Task: estimate the DFT-PBEsol result for YSc6InN8 (C2/m, no. 12).
Answer: volume 12 Å³/atom

Q: What does r2SCAN+rVV10 give for Ag2PdO2 (Immm) (-1% biaxial strain in the (010) plane)?
A: The volume is 13 Å³/atom.
In the lab, unstrained Ag2PdO2 (Immm) shows a volume of 13.56 Å³/atom (diffraction).

Task: estimate the DFT-PBEsol result for Ti5N4 (I4/m).
Answer: volume 10 Å³/atom

Q: What does AM05 give for TaCoPtAl5 (Pmm2, no. 25)?
A: The volume is 14 Å³/atom.

Q: What does DFT (r2SCAN) give for Mo4Ir2PtAg (Pmm2, no. 25) (+1.5% biaxial strain in the (001) plane)?
A: The volume is 15 Å³/atom.

Q: What does DFT-PBEsol give for Ti3MoAl2 (P4/mmm, no. 123) (at 6 GPa)?
A: The volume is 15 Å³/atom.

Q: What does DFT-PBEsol give for Ca3Au2Zn2Sb4 (P-3m1, no. 164) (+2.4% biaxial strain in the (0001) plane)?
A: The volume is 25 Å³/atom.

Task: estimate the DFT (r2SCAN) result for Rb2ZrI3Br3 (R-3m).
Answer: volume 40 Å³/atom

Task: estimate the r2SCAN+rVV10 result for ordered CaS0.25Se0.75 (Cmmm, no. 65).
Answer: volume 25 Å³/atom

Q: What does rev-vdW-DF2 give for BaVI4 (P2/m, no. 10) (spins parallel)?
A: The volume is 40 Å³/atom.

Task: estimate the DFT-PBEsol result for KV2Br6 (P-31m) (spins ferromagnetic).
Answer: volume 30 Å³/atom

Task: estimate the DFT (r2SCAN) result for NbW7 (P4/mmm) (at 4 GPa).
Answer: volume 16 Å³/atom

Q: What does HSE12s give for IrAl2 (Fm-3m, no. 225)?
A: The volume is 17 Å³/atom.

Q: What does DFT-PBEsol give for NpSb2 (Cmce, no. 64)?
A: The volume is 26 Å³/atom.

Task: estimate the EAM (force field) result for Mg2Al (C2/c, no. 15).
Answer: volume 21 Å³/atom

Task: estimate the DFT (r2SCAN) result for BaHfPb2O6 (P4mm, no. 99).
Answer: volume 15 Å³/atom

Task: estimate the SevenNet-l3i5 (machine-learned potential) result for Sc2Sb4O8BrCl (I4/mmm, no. 139).
Answer: volume 16 Å³/atom

Task: estimate the DFT-PBEsol result for Pt3CuSn6 (R-3m, no. 166).
Answer: volume 21 Å³/atom

Task: estimate the DFT (LDA) result for LiRuO3 (P21/m, no. 11).
Answer: volume 11 Å³/atom

Q: What does DFT-PBEsol give for InSb (Cmcm, no. 63)?
A: The volume is 27 Å³/atom.
When InSb (F-43m) is measured, the volume is 33.85 Å³/atom (diffraction).

Q: What does PET-OMat-S (machine-learned potential) give for NaAuO2 (Cmcm, no. 63) (+1% uniaxial strain along [010])?
A: The volume is 16 Å³/atom.

Q: What does SevenNet-l3i5+D3(BJ) (machine-learned potential) give for nevskite (BiSe) (-1.5% uniaxial strain along [1-100])?
A: The volume is 29 Å³/atom.
In experiments on unstrained BiSe (Fm-3m), the volume is 26.87 Å³/atom (diffraction).

Q: What does hybrid DFT (HSE06) give for Y2PdMn3Ga4 (P-4m2, no. 115)?
A: The volume is 19 Å³/atom.

Task: estimate the EAM (force field) result for Ta3W2Mo3 (Immm, no. 71) (+0.8% uniaxial strain along [010]).
Answer: volume 17 Å³/atom

Task: estimate the PET-OMat-S (machine-learned potential) result for Ti2NbTe4 (C2/m, no. 12) (+0.75% biaxial strain in the (001) plane).
Answer: volume 25 Å³/atom

Task: estimate the DFT (r2SCAN) result for SrCuTeO6 (P-31c, no. 163).
Answer: volume 14 Å³/atom

Task: estimate the PET-MAD-S 1.6 (machine-learned potential) result for Sc4N2Te3 (Pnma).
Answer: volume 23 Å³/atom

Q: What does r2SCAN+D3(BJ) give for Sb2SSeTe (C2/m, no. 12) (-2% biaxial strain in the (100) plane)?
A: The volume is 28 Å³/atom.

Task: estimate the MACE-MPA-0 (machine-learned potential) result for K2LiCuPbO4 (Cm, no. 8).
Answer: volume 15 Å³/atom

Q: What does mBEEF give for ordered Nb3Al0.5In0.5 (Pm-3, no. 200)?
A: The volume is 18 Å³/atom.

Task: estimate the DFT-PBEsol result for Zr4NO (P-421m, no. 113).
Answer: volume 16 Å³/atom

Task: estimate the DFT (r2SCAN) result for Ba4AsTe3 (Pm-3m, no. 221).
Answer: volume 43 Å³/atom